formula, symmetry, case, method, volume [Å³/atom], measured
In5GaAlSb7, R3m, -, PET-MAD-S 1.6 (machine-learned potential), 26.7, -
C3H6N10O3, P1, at 6 GPa, MACE-MPA-0+D3(BJ) (machine-learned potential), 8.6, "C3H6N10O3 (P1) at ambient pressure: volume 9.53 Å³/atom (296 K, diffraction)"
ZrVN2, #156, -, PET-OMat-S (machine-learned potential), 10.5, -
Al4TaC5, #87, -, DFT-r2SCAN, 10.0, -
Hf2SnS4Se2, #156, -, DFT (LDA), 22.0, -
Hg8SeTe7, Pmm2, -, Stillinger-Weber (force field), 33.0, -
CrGaSe3, #11, "spin-polarized, FM", r2SCAN+rVV10, 23.5, CrGaSe3 (Pnma): volume 23.41 Å³/atom (diffraction)
V6MnRu, #123, -, DFT-r2SCAN, 12.8, -
FePt6Cd, #123, -, SevenNet-l3i5 (machine-learned potential), 15.6, -
LaAuZnBi2, #156, -, DFT-r2SCAN, 29.9, -
Ta3WSe8, #166, -, r2SCAN+rVV10, 22.2, -
MgZrPdHg, F-43m, -, DFT-PBEsol, 18.5, -
KRb2Ag3O6, #12, "ordering with C2/m symmetry, 33% of pairs unlike", MACE-MPA-0 (machine-learned potential), 18.0, -
CuInSeS, P1, P1 order with 58% unlike pairs, DFT-PBEsol, 22.4, -
TiPdTe4, #8, -, rev-vdW-DF2, 26.0, -
Al2InGaSe2S2, P1, -, HSE06+D3, 26.2, -
Cd3HgSSe3, #156, -, Stillinger-Weber (force field), 27.0, -
Sn7S6Se, #148, -, DFT-r2SCAN, 24.9, -
La4PdAg3, #25, "(001) biaxial strain, ε = +1.5%", HISS+SOC, 29.0, -
K2Na2PoSe, #129, -, DFT-r2SCAN, 32.9, -
Ba2MnMoO6, #225, under 10 GPa pressure, PET-OMat-S (machine-learned potential), 13.2, Ba2MnMoO6 (Fm-3m) at ambient pressure: volume 13.62 Å³/atom (diffraction)
C18H10Cl2Sb2, #14, -, r2SCAN+D3(BJ), 13.3, -
CsK2TlCl4, #10, -, PET-OMat-S (machine-learned potential), 35.9, -
Mg4Pd2GaAl, #187, -, PET-MAD-S 1.6 (machine-learned potential), 17.9, -
Cu2SiSe3, Cc, -, MACE-MPA-0+D3(BJ) (machine-learned potential), 20.3, -
BaAgPO4, I-4, -, DFT-HSE06, 19.2, -
PF3 (phosphorus trifluoride), #40, -, rev-vdW-DF2, 16.9, -
Ru3IrNiAl5, P4mm, -, r2SCAN+rVV10, 12.9, -
Mn2Al3Ga3, #21, "(001) biaxial strain, ε = +1.2%", PET-OMat-S (machine-learned potential), 14.6, -
Ti2C (dititanium carbide), #164, -, OFR2, 13.1, -
TaWCo9Cu, #160, -, DFT-PBEsol, 11.2, -
CsCuBr3 (cesium copper tribromide), #139, +0.8% axial strain in the [001] direction, MACE-MPA-0 (machine-learned potential), 33.2, unstrained CsCuBr3 (C2221): volume 30.98 Å³/atom (diffraction)